DFT results

- RbLaSe₂ [R-3m]: r²SCAN+rVV10 net moment 0.0 μB/atom
- SrCa4O5 [C2/m]: DFT-r2SCAN calculated band gap 4.1 eV
- Ca₄O₃(OH)₂ [P-3m1]: r²SCAN+rVV10 depth of the self-trapped hole's level 1.39 eV, hole self-trapping energy 0.39 eV
- beryllium-doped GaAs with a dopant concentration of 10^17.4 cm⁻³, annealed at 375 °C after growth at 1000 °C, an anion share of 0 and a hydrogen partial pressure of 10^−1.5 bar: VASP (PBEsol with hybrid band edges) log10 of the holes per cm³ 17.42, log10 of the compensating charge per cm³ 14.27, log10 of the solubility per cm³ 19.70, supersaturation -1.04 eV
- 29 nm P-doped Si (3×10¹⁹ cm⁻³) on Ga-doped Si (3×10¹⁷ cm⁻³), annealed at 1250 °C for 0.028 s: r²SCAN solubility by mass action in a pair-diffusion simulation active dopant at the surface 2.96 10¹⁹ cm⁻³
- BiZr₂F₁₁ [Ibam]: DFT-r2SCAN energy of formation -3.6 eV/atom
- δ-hafnium(III) nitride, ISPIN = 1: DFT-r2SCAN volume 12 Å³/atom; vs experiment: HfN (Fm-3m): volume 11.53 Å³/atom (diffraction)
- LuBi₃(AsO₄)₄ [P-4m2]: DFT-r2SCAN hole self-trapping energy 0.10 eV, depth of the self-trapped hole's level 1.09 eV
- Ru4AlSi3 [I4/mmm], pH: 7: a Pourbaix diagram (r²SCAN, with tabulated energies of ions and oxides) driving force to decompose in water at pH 7 and 1.23 V 5.01 eV per atom, share of its atoms other than O and H that dissolve or leave as gas at pH 7 and 1.23 V 25 %, volume of the solids with oxygen that it turns into at pH 7 and 1.23 V, over its own 2.1
- SnSbTe [P3m1]: r²SCAN+rVV10 net moment 0.0 μB/atom
- tantalum oxide nitride [P2₁3]: DFT-r2SCAN density 11.17 g/cm³, energy above competing phases 353 meV/atom, cohesive energy 7.02 eV/atom
- LaRh [Cmcm], (010) surface: r²SCAN+rVV10 work function 2.9 eV
- BaIrSi [P4/nmm]: DFT-PBE net moment 0.0 μB/atom
- BaCuC [C2/m]: DFT-r2SCAN volume 24 Å³/atom
- layer of sphalerite-structure BN 20 micrometres thick containing 2 × 10¹⁵ dopants per cubic centimetre: Band-to-band tunnelling model with HSE06 gap and PBE momentum matrix elements (remark: an upper limit) log10 of the tunnelling current at breakdown -20 A/cm²
- LuBiO4 [Cmmm]: r²SCAN+rVV10 calculated band gap 0.5 eV